Calculated properties

tetragonal BaZn2GeSi (space group I4mm), Sr atom occupying a Ba lattice site, site fraction 1/5 | r2SCAN+D3(BJ) | electronic density of states near the Fermi level (within about 0.4 eV) 0.159 states/eV per atom
rhombohedral GaAl4AsSb4 (space group R3m), (11-20) surface plane, thickness t = 4.3 Å | vdW-DF-cx | ionization potential (IP) 5.29 eV
orthorhombic CdHg3STe3 (space group Amm2) | hybrid DFT (HSE06) | theoretical max. energy gap near E_F 0.233 eV | theoretical energy of the lowest unoccupied state relative to the highest occupied state 0.233 eV
monoclinic Li2MgSnS4 (space group Pc) | DFT (LDA) (remark: doubtful: it includes the strain energy of another functional's geometry) | enthalpy of formation -1.14 eV atom⁻¹
SiC (space group P3m1), Re substituting for Si (site 1 of 5), 1 in 20 | mBJ | total spin moment m_s of the cell 1.001 Bohr magnetons | maximum site-projected spin moment 0.830 Bohr magnetons
tetragonal SrSc2In3 (space group P4/mmm), neutral Sc-on-Sr antisite defect, simulation box of 24 atoms | DFT-PBEsol | electronic density of states near the Fermi level (within about 0.4 eV) 0.754 states/eV per atom
trigonal LaZnIn (space group P31m) | DFT (r2SCAN) | electronic density of states near the Fermi level (within about 0.4 eV) 0.622 states/eV per atom
hexagonal La6In2Sb (space group P-62m) | DFT-PBEsol | atomic volume 32.0 A^3/atom
RuPtNi2Al4 (space group P4/mmm), Cu substituting for Pt, 1 in 4 | r2SCAN+SOC (remark: doubtful: it includes the strain energy of another functional's geometry) | substitutional energy 1.70 eV
trigonal Mg2SiO4 (space group P-3m1) | DFT-PBEsol | K_0 119 GPa [observed: Mg2SiO4 (olivine, Pnma): bulk modulus 125 GPa (single crystal, 300 K, high-pressure single-crystal X-ray diffraction)]
monoclinic RbVP2S7 (space group C2), neutral vanadium self-interstitial, simulation box of 33 atoms | TM | total spin moment m_s of the cell 5 Bohr magnetons | maximum site-projected spin moment 1.751 Bohr magnetons
cubic ScAuCuGa (space group F-43m) | PET-OMAD-S (machine-learned potential) | G_Hill 14.15 GPa | modulus of elasticity (Hill average) 40.76 GPa | single-crystal elastic constant C11 119.6 GPa | single-crystal elastic constant C12 111.0 GPa | single-crystal elastic constant C44 29.46 GPa | polycrystalline Poisson's ratio ν (Hill average) 0.440